Calculated properties

ordered Mg₀.₂₅Cd₀.₇₅Te (space group No. 156), under uniaxial strain of -1% in the [1-100] direction
functional: PBEsol
computed lowest direct band-gap energy E_dir: 0.939 eV

BaAg₂SiS₂Te₂ (space group No. 5), ε_biax = +1.6% in the (001) plane
functional: r2SCAN-L
computed lowest direct band-gap energy E_dir: 1.175 eV

CdGa₄Sb₄Te (space group No. 160), in the unit cell of CdGa₄Sb₄Se
functional: r2SCANh
computed lowest direct band-gap energy E_dir: 0.943 eV
experimental value: unstrained CdGa4Sb4Te (alloy, F-43m): band gap 0.8 eV (300 K, handbook value)

InGa₂P₃ (space group No. 12)
functional: PBEsol
computed lowest direct band-gap energy E_dir: 0.758 eV

BiAsTe₂S (space group No. 10)
functional: HSE06+D3(BJ)
computed lowest direct band-gap energy E_dir: 0.372 eV
hole conductivity effective mass (directional harmonic mean): 0.108 m₀

K₂SiH₆ (space group No. 225)
functional: r2SCAN0
computed lowest direct band-gap energy E_dir: 4.580 eV

ZnHfN₂ (space group No. 166)
functional: TASK
computed lowest direct band-gap energy E_dir: 3.483 eV

Li2ZnSnSTe3 (space group Cm)
functional: HSE06
computed lowest direct band-gap energy E_dir: 1.232 eV

CaO, under uniaxial strain of +3% in the [110] direction
functional: HSE06
computed lowest direct band-gap energy E_dir: 5.574 eV
experimental value: unstrained CaO (NaCl structure, Fm-3m): smallest direct gap 6.88 eV (2 K, at X)

Al2O3 (space group Cmc21), +3% biaxial strain in the (001) plane
functional: rMGGAC
computed lowest direct band-gap energy E_dir: 5.101 eV
experimental value: unstrained Al2O3 (α, R-3c): band gap 8.7 eV (single crystal)

lithium niobate-type MgTiO₃, ε_biax = +2% in the (10-10) plane, all other strains zero
functional: HSE06
computed lowest direct band-gap energy E_dir: 5.318 eV
strain energy per atom: 9.159 meV/atom
avg. in-plane stress (+ = tension): 7.447 GPa
experimental value: unstrained MgTiO3 (geikielite, R-3): band gap 3.7 eV

Cu₂CdSnS₂Te₂ (space group No. 42), at 2 GPa
functional: HSE06
computed lowest direct band-gap energy E_dir: 0.683 eV

zircon-type ScVO₄ (space group No. 141), at 4 GPa
functional: r2SCAN
computed lowest direct band-gap energy E_dir: 3.047 eV
experimental value: ScVO4 (I41/amd) at ambient pressure: optical gap 3.49 eV (77 K, lowest band of the luminescence excitation spectrum)

Ga₂AlPAs₂ (space group No. 119)
functional: r2SCAN0
computed lowest direct band-gap energy E_dir: 3.098 eV

Be₂Cd₃STe₄ (space group No. 160)
functional: GW (G0W0 from r2SCAN)
computed lowest direct band-gap energy E_dir: 1.480 eV

Bi₂Br₄ICl (space group No. 8)
functional: DD-r2SCANH
computed lowest direct band-gap energy E_dir: 4.341 eV

CuAl₂SbSe₂ (space group No. 119), in the unit cell of CuAl₂AsSe₂
functional: HSE06
computed lowest direct band-gap energy E_dir: 1.296 eV

KLaSe2 (space group R-3m)
functional: WC
computed lowest direct band-gap energy E_dir: 2.510 eV

RbAg₂CuS₂ (space group No. 139), in the unit cell of RbNa₂CuS₂
functional: DD-r2SCANH
computed lowest direct band-gap energy E_dir: 2.364 eV

RbIrS2 (space group R-3m)
functional: GW (G0W0 from r2SCAN)
computed lowest direct band-gap energy E_dir: 2.257 eV

macedonite (PbTiO₃), ε_biax = +3% in the (110) plane
functional: HSE06
computed lowest direct band-gap energy E_dir: 4.006 eV
strain energy per atom: 11.34 meV/atom
avg. in-plane stress (+ = tension): 4.814 GPa

A-type Y₂O₃, ε_biax = +0.8% in the (0001) plane
functional: HSE06
computed lowest direct band-gap energy E_dir: 6.005 eV
experimental value: unstrained Y2O3 (Ia-3): band gap 5.6 eV (approximate value)

BaTa₂O₆ (space group No. 162), ε_biax = -0.8% in the (0001) plane
functional: PBEsol
computed lowest direct band-gap energy E_dir: 4.527 eV
experimental value: unstrained BaTa2O6 (tetragonal, P4/mbm): band gap 3.8 eV

Ra₂LaAsO₆ (space group No. 225)
functional: B1WC
computed lowest direct band-gap energy E_dir: 5.258 eV